* ilmenite-type MnO3Sn, +1.5% uniaxial strain along [1-100]: LDA largest spin moment on one atom 4.724 μB
* CsI3Mn in P6_3/mmc: PBE largest spin moment on one atom 4.224 μB [expt.: ordered moment = 3.7 μB (for Mn, at a low temperature, by neutron scattering)]
* GdInLi2 in Fm-3m: SCAN largest spin moment on one atom 6.984 μB
* MnO6Sr2Ti in Fm-3m: PBE+U (remark: not the ground state) largest spin moment on one atom 2.768 μB